β-Si3N4 | PET-OMAD-S (machine-learned potential) | bulk modulus K: 236 GPa; vs measured: bulk modulus 259 GPa (single crystal, from elastic constants measured by Brillouin scattering)
CdInAlO4 (space group R3m) | SevenNet-l3i5 (machine-learned potential) | bulk modulus K: 151 GPa
ZrMo3Si8 (space group C222) | SevenNet-l3i5 (machine-learned potential) | bulk modulus K: 156 GPa
AlAsO4 (space group I-4), on the lattice of AlPO4 | PBEsol | bulk modulus K: 25 GPa; vs measured: unstrained AlAsO4 (low-quartz type, P3121): bulk modulus 36 GPa (single crystal, single-crystal X-ray diffraction in diamond-anvil cell)
Cd4SSe2Te (space group P3m1) | Stillinger-Weber (force field) | bulk modulus K: 51 GPa
In3SbSeTe5 (space group Cm) | PET-OMAD-S (machine-learned potential) | bulk modulus K: 35 GPa
Ga2AlN3 (space group Immm) | PBEsol | bulk modulus K: 243 GPa
Ir5Co3Al8 (space group Pmmm) | SevenNet-l3i5 (machine-learned potential) | bulk modulus K: 215 GPa
Ba (space group Im-3m) | r2SCAN | bulk modulus K: 9 GPa; vs measured: bulk modulus 9.6 GPa (bcc)
Ba2ZrTiO6 (space group P4mm) | PBE | bulk modulus K: 134 GPa
TiSiC2 (space group R3m) | SevenNet-0 (machine-learned potential) | bulk modulus K: 191 GPa
PdNiTe4 (space group P2/m) | vdW-DF-C09 | bulk modulus K: 70 GPa
Ge2SeTe (space group P4/mmm) | PBEsol | bulk modulus K: 62 GPa; vs measured: Ge2SeTe (alloy, R3m): bulk modulus 43 GPa (synchrotron powder XRD in a diamond anvil cell)
MgCuF3 (space group P2/m) | PET-MAD-S 1.6 (machine-learned potential) | bulk modulus K: 58 GPa
Ta3Nb4TiC4 (space group P3m1) | MACE-MPA-0 (machine-learned potential) | bulk modulus K: 241 GPa
TaW (space group Imma) | EAM (force field) | bulk modulus K: 241 GPa
TiN (space group Fm-3m), at 9 GPa | MS2 | bulk modulus K: 347 GPa; vs measured: TiN (Fm-3m) at ambient pressure: bulk modulus 277 GPa
Sb2ScAlO6 (space group C2/m) | PET-OMat-S (machine-learned potential) | bulk modulus K: 117 GPa
Ga2NP (space group P3m1) | PBEsol | bulk modulus K: 112 GPa
Sr2GaSbO6 (space group P4/mmm), on the lattice of Ba2GaSbO6 | r2SCAN | bulk modulus K: 114 GPa
Cd3ZnSSe3 (space group R3m) | Stillinger-Weber (force field) | bulk modulus K: 59 GPa
Y2GeSiO7 (space group Cm) | PBE | bulk modulus K: 128 GPa
In3P2As (space group Imm2) | PET-OMat-S (machine-learned potential) | bulk modulus K: 54 GPa
SnSiO4 (space group I4_1md) | PBEsol | bulk modulus K: 216 GPa
K4Br3Cl (space group Im-3m) | MACE-MPA-0 (machine-learned potential) | bulk modulus K: 13 GPa
TiMoRu2 (space group P4/mmm) | PET-MAD-S 1.6 (machine-learned potential) | bulk modulus K: 193 GPa
Al3As2Sb (space group P3m1), on the lattice of Ga3As2Sb | PET-OMAD-S (machine-learned potential) | bulk modulus K: 63 GPa
WSTe (space group R3m) | PBE+D3(BJ) | bulk modulus K: 61 GPa
MgGePb2N4 (space group I-4) | PET-MAD-S 1.6 (machine-learned potential) | bulk modulus K: 103 GPa
Cs3Cl2Br (space group Immm) | vdW-DF-cx | bulk modulus K: 14 GPa
cubic Mg2Ge | AM05 | bulk modulus K: 52 GPa; vs measured: bulk modulus 54.6 GPa (single crystal, from measured single-crystal elastic constants)
InAl3 (space group Cmmm) | PBEsol | bulk modulus K: 66 GPa